zinc-blende cadmium sulfide
functional: PBEsol+D3(BJ)
mean atomic volume: 23.8 Å³/atom
lab value: volume 24.81 Å³/atom (diffraction)

Pd1 Pt1 Te2 (Pm), Al_Pt defect (site 2 of 3), 25% Al
functional: WC
DOS near E_F (about ±0.4 eV): 0.284 states/eV per atom

Al4 Ba1 Hf1 (F-43m)
functional: r2SCAN meta-GGA
DOS near E_F (about ±0.4 eV): 0.560 states/eV per atom

cadmium chloride (P-4m2), In_Cd defect, 1 in 8
functional: r²SCAN+D3(BJ)
cell parameter a: 4.138 angstrom
c-axis lattice parameter: 4.941 angstrom
⟨d_NN⟩ (dopant site, 4-fold coordination): 2.611 angstrom
volumetric strain based on volume per atom: 0.709 %

C3 Ge2 Si4 Sn1 (R3m), (11-20) surface, 5.3 Å film
functional: WC
remark: doubtful: it includes the strain energy of another functional's geometry
E_surf: 0.98 J/m²

dicopper antimonide (P4/nmm), (100) surface, 6.1 Å film
functional: DFT (PBEsol)
DOS near E_F (about ±0.2 eV): 0.623 states/eV per atom

ordered Sn0.5Ge0.5O2 (Pmn21), (100) surface, 4.6 Å film
functional: PBEsol+D3(BJ)
ionisation energy: 6.72 eV

C1 N2 Nb2 V1 (I4/mmm), (001) surface, 13.4 Å film
functional: r2SCAN meta-GGA
remark: doubtful
E_surf: 0.61 J/m²

ordered Sn0.75Ge0.25O2 (Immm), neutral V_O defect (site 1 of 3), 24-atom cell
functional: DFT (PBEsol)
avg. 1NN radial relaxation around the defect (+ outward, − inward): -0.158 angstrom
greatest distance moved by any host atom: 0.559 angstrom

Ge2 Sb4 Se3 Te5 (Cm)
functional: r²SCAN+rVV10
remark: doubtful: it includes the strain energy of another functional's geometry
formation energy: -0.14 eV per atom

Bi1 Na1 O6 Ti1 Zr1 (Cm)
functional: DFT (PBE)
ρ: 4.675 g/cm^3
average nearest-neighbor distance ⟨d_NN⟩: 1.983 angstrom
cell parameter a: 11.08 angstrom
lattice parameter b: 5.632 angstrom
c-axis lattice parameter: 5.773 angstrom
conventional-cell β: 112.9 degrees

C1 N1 Nb1 Ta1 (P3m1), neutral V_N defect (next to 6 Nb), 32-atom cell, from the pure elements
functional: DFT (PBEsol)
defect formation energy: 1.75 eV